Computed values

According to PET-OMat-S (machine-learned potential), Cd2HgSSe2 (I-4m2) has an enthalpy of formation of -0.48 eV atom⁻¹. According to rev-vdW-DF2, Pd3Pb (Pm-3m) has a cell volume per atom of 17.4 Å³/atom. Experimentally, it has a volume of 16.16 Å³/atom (diffraction). At the DFT-PBEsol level, TaW2 (I4/mmm) shows an elastic Debye temperature θD of 345.7 K. At the DFT-r2SCAN level, ScAlN2 (P-4m2) shows a conduction-band effective mass of 0.62 mₑ. At the RPBE level, InAl2P2Sb (I-4m2) shows a conduction-band effective mass of 0.13 mₑ. At the DFT-PBEsol level, LuZnSn (F-43m) shows a density of 8.969 g/cm^3, a mean NN distance of 2.784 angstrom, a lattice constant a of 6.431 angstrom and an average distance from the Zn site to its 8 nearest neighbors of 2.784 angstrom. According to DFT-PBEsol, KZnSb (P-6m2) has a lattice constant a of 4.488 angstrom, a unit-cell parameter c of 5.306 angstrom, a density of 4.059 g/cm^3, a mean NN distance of 2.963 angstrom, a shortest center-to-vertex distance in the Sb coordination polyhedron of 2.591 angstrom and a longest Sb bond length in the first coordination shell of 2.591 angstrom. At the SevenNet-0 (machine-learned potential) level, PdTe2 (P-3m1) (-0.8% biaxial strain in the (0001) plane) shows a lowest optical-branch frequency at the BZ center (negative for an imaginary mode) of 59.94 cm⁻¹. According to PW91, MgZnO2 (P-4m2) ((100)-plane biaxial strain: -1.6%) has a directionally averaged hole effective mass (harmonic mean) of 0.805 mₑ, an E_strained − E_unstrained of 4.212 meV/atom and an average in-plane normal stress (+ tensile, − compressive) of -3.332 GPa. According to DFT-PBEsol, NbVC (P3m1) has an elastic stiffness c44 of 19.33 GPa, an intraband plasma frequency ωp (isotropic average) of 2.708 eV, an ab-plane unscreened plasma frequency of 2.682 eV, an orientationally averaged ρλ figure of merit of 19.97 10⁻¹⁶ Ω m², an in-plane ρλ product of 19.94 10⁻¹⁶ Ω m² and a c-axis resistivity scaling figure of merit (ρ0λ) of 20.03 10⁻¹⁶ Ω m². At the EAM (force field) level, B2 MgAg (Pm-3m) ((110)-plane biaxial strain: +0.8%) shows a cell volume per atom of 19.9 Å³/atom. In the lab, unstrained MgAg (Pm-3m) shows a volume of 16.85 Å³/atom (diffraction). At the EAM (force field) level, AgCuAl2 (P4/mmm) (remark: doubtful: it relaxed to a cell whose proportions differ from the given one's by over 8%) shows a bulk modulus B0 of 121 GPa. At the PET-MAD-S 1.6+D3(BJ) (machine-learned potential) level, rock-salt quicklime (Fm-3m) (+1.6% uniaxial deformation along [111], cell otherwise fixed) shows an E_strained − E_unstrained of 2.186 meV/atom and a σ (uniaxial, tension positive) of 3.273 GPa. At the DFT-PBEsol level, TiMoN (I4_1md) shows an in-plane ρλ product of 10.60 10⁻¹⁶ Ω m², a c-axis resistivity scaling figure of merit (ρ0λ) of 19.53 10⁻¹⁶ Ω m², a vt (polycrystal) of 3.438 km s⁻¹ and an elastic Debye temperature θD of 501.9 K. At the DFT-PBE level, Ca2SeS (P4/mmm) shows a directionally averaged hole effective mass (harmonic mean) of 0.430 mₑ. According to DFT-PBEsol, B2 YZn (+2% (001) biaxial strain, out-of-plane dimension fixed) has an electronic DOS in a window of about ±0.2 eV centered on the Fermi energy of 1.131 states/eV per atom, a mean Fermi velocity ⟨vF⟩ of 2.979 10⁵ m/s, an intraband plasma frequency ωp (isotropic average) of 4.149 eV, an ab-plane unscreened plasma frequency of 4.191 eV, a Drude plasma energy ħω_p along the c axis of 4.065 eV and an orientationally averaged ρλ figure of merit of 10.55 10⁻¹⁶ Ω m².